Simulation summary

Task: estimate the mBJ result for H2ZrTeO6 in R-3 (remark: doubtful).
Answer: hole mass (harmonic mean over directions) 1.427 m_e

Task: estimate the MACE-MPA-0 (machine-learned potential) result for Al₃Ag₃Ni₂ in P4mm (remark: without LO-TO splitting).
Answer: highest zone-center phonon 305 cm-1

Task: estimate the PBEsol result for WNiCu₂O₆ in R3.
Answer: formation energy -1.2 eV/atom

Task: estimate the PBE result for In₂Ni₃S₂ in R3̄m (uniaxially strained by +1.5% along [0001]).
Answer: density of states within about 0.2 eV of the Fermi level 0.504 states/eV per atom, energy relative to the unstrained cell 1.125 meV/atom and uniaxial stress, positive in tension 1.466 GPa

Task: estimate the PBEsol result for Cu2GaAlO4 in P-3m1 (-1.2% biaxial strain in the (0001) plane).
Answer: lowest optical phonon at the zone centre (negative if imaginary) 61.72 cm⁻¹ and mean electronic relative permittivity 5.868

Task: estimate the r2SCAN+D3(BJ) result for potassium chloride.
Answer: calculated band gap 5.9 eV
In the lab, it shows a band gap of 8.7 eV.

Task: estimate the PBEsol result for Li2SrNb2O7 in Cmcm (-0.5% uniaxial strain along [010]).
Answer: longest distance from Nb to its first shell of neighbours 2.097 Å and mean transverse strain 0.182 %

Task: estimate the PBEsol result for BiSbTe3 in R3m (at 8 GPa).
Answer: volume 27 Å³/atom

Q: What does PET-OMAD-S (machine-learned potential) give for VSi₅C₆ in P4̄m2?
A: The bulk modulus is 210 GPa.

Q: What does PET-OMat-S (machine-learned potential) give for ordered Ga₀.₆In₀.₄N in R3̄m?
A: The formation energy is 0.1 eV/atom.

Task: estimate the r2SCAN result for ordered Hf₀.₂₅Ti₀.₇₅Si in Pm (30% unlike-species pairs, Pm ordering).
Answer: density 5.886 g/cm³, mean distance to the nearest neighbour 2.497 Å, lattice constant a 6.610 Å, lattice constant b 3.664 Å, lattice constant c 10.12 Å and β of the conventional cell 90.07 °

Task: estimate the rev-vdW-DF2 result for MoSSe in P6̄m2 (uniaxially strained by +2% along [112̄0]).
Answer: electron effective mass 0.63 m_e

Q: What does PW91 give for AgYSi in P6̄2m (remark: doubtful: it includes the strain energy of another functional's geometry)?
A: The formation energy is -0.6 eV/atom.

Task: estimate the r2SCAN+rVV10 result for L12 Pd₃Fe in Pm3̄m.
Answer: calculated band gap 0.0 eV
Measurements on it find a band gap of 0 eV (a metal, no gap).

Task: estimate the PBE+D3(BJ) result for TaWMo2Se8 in P-6m2.
Answer: formation energy -0.7 eV/atom

Q: What does PBE give for Al₂Ni₅Fe₄Sc in P4/mmm?
A: The formation energy is -0.3 eV/atom.